Computed values

KAgTlAlS4 in I-4 by HSE → m<sub>e</sub>* 0.30 m0
CoNi<sub>2</sub>In in P4/mmm by GGA-PBEsol → atomic volume 13 Å³/atom
Ni2GaSnAl in P21/m by HISS → mean density of states in a window of roughly ±0.4 eV centred on E<sub>F</sub> 0.168 states/eV per atom
PtZr<sub>3</sub>S<sub>6</sub>Se<sub>2</sub> in R-3m by HSE → calculated E<sub>g</sub> 1.0 eV
RhNi<sub>2</sub>Cu<sub>5</sub> in C2/m by r²SCAN → cell parameter a 8.090 Å, lattice parameter b 3.566 Å, lattice constant c 7.140 Å, D<sub>calc</sub> 9.670 g/cm^3, average nearest-neighbor distance 2.500 Å, angle between the a and c axes of the conventional cell 116.2 deg
L12 uranium trialuminide, uniaxially strained by +1.5% along [001] by TM (remark: not the ground state) → calculated E<sub>g</sub> 0.0 eV [observed: unstrained UAl3 (Pm-3m): band gap = 0 eV (a metal, no gap)]
Pt<sub>7</sub>Cu in Fm-3m, +2% strain along [111], no Poisson relaxation by GFN1-xTB (tight binding) → strain energy E<sub>s</sub> 4.642 meV/atom, applied uniaxial stress (σ > 0 for tension) 3.426 GPa
Ru<sub>4</sub>Ag<sub>2</sub>CuNi<sub>5</sub> in Cm, ordered, space group Cm, 22% unlike pairs by r²SCAN+rVV10 (remark: doubtful: it includes the strain energy of another functional's geometry) → E<sub>rel</sub> (reference: Cm ordering, 44% unlike pairs) -1.303 meV/atom
Li<sub>2</sub>MnCl<sub>4</sub> in I-4 by PET-OMat-S (machine-learned potential) (remark: without LO-TO splitting) → maximum zone-center phonon frequency (no LO-TO splitting) 339 cm^-1
MnFe<sub>2</sub>Si<sub>3</sub> in Cmmm by MS-B86bl → atomic volume 13 Å³/atom
MgBe2Zn2S5 in R3m by r²SCAN → directionally averaged hole effective mass (harmonic mean) 0.565 m0
HgCdSeTe in P3m1, uniaxially strained by +2.4% along [1-100] by r²SCAN → cell parameter a 4.572 Å, lattice constant c 14.66 Å, D<sub>calc</sub> 6.620 g/cm^3, average nearest-neighbor distance 2.740 Å, minimum first-shell distance around Cd 2.712 Å, maximum first-shell Cd–neighbour separation r<sub>max</sub> 2.859 Å
LuAgO<sub>2</sub> in P6<sub>3</sub>/mmc by BEEF-vdW → atomic volume 16 Å³/atom
nevskite (BiSe) in P-3m1 by r²SCAN+D3(BJ) → calculated E<sub>g</sub> 0.0 eV
MgCu2O3 in Cmmm by GGA-PBEsol → cell parameter a 3.876 Å, lattice parameter b 10.87 Å, lattice constant c 2.925 Å, D<sub>calc</sub> 5.375 g/cm^3, average nearest-neighbor distance 1.932 Å
Ga<sub>3</sub>In<sub>4</sub>As<sub>4</sub>Sb<sub>3</sub> in R3m, at p = 2 GPa by r²SCAN → cell parameter a 4.282 Å, lattice constant c 73.37 Å, D<sub>calc</sub> 5.700 g/cm^3, average nearest-neighbor distance 2.541 Å, minimum first-shell distance around Sb 2.624 Å, maximum first-shell Sb–neighbour separation r<sub>max</sub> 2.804 Å
RhSn<sub>2</sub> in Cmce, (010) biaxial strain, ε<sub>∥</sub> = +2%, ε<sub>⊥</sub> = 0 by HSE12 → mean density of states in a window of roughly ±0.4 eV centred on E<sub>F</sub> 0.278 states/eV per atom, strain energy E<sub>s</sub> 13.13 meV/atom, mean biaxial stress (tension positive) 5.067 GPa
TiNbMoCu in Pmmm, ε<sub>biax</sub> = +1% in the (001) plane by SevenNet-l3i5 (machine-learned potential) → atomic volume 16 Å³/atom
MnCu4Hg5 in P4/mmm, +2.4% biaxial strain in the (001) plane by MACE-MPA-0 (machine-learned potential) → strain energy E<sub>s</sub> 1.152 meV/atom, mean biaxial stress (tension positive) 0.497 GPa
Ga5PAs3Sb in Imm2 by GGA-PBEsol (remark: doubtful: the gap is so narrow that the bands may be inverted) → m<sub>e</sub>* 0.03 m0
C<sub>4</sub>Cl<sub>4</sub>S<sub>3</sub> in P-1 by r²SCAN+D3(BJ) → atomic volume 21 Å³/atom [observed: volume = 21.18 Å³/atom (180 K, diffraction)]
TiPt<sub>2</sub>Al in P4/mmm by GGA-PBEsol → min. optical phonon freq. at Γ (imag. as negative) 79.16 cm^-1
YB<sub>2</sub>C<sub>2</sub> in P4/mbm by optB88-vdW → calculated E<sub>g</sub> 0.0 eV [observed: band gap = 0 eV (a metal, no gap)]
GeIF3 in Cmc21, at 3 GPa by TASK → m<sub>e</sub>* 0.80 m0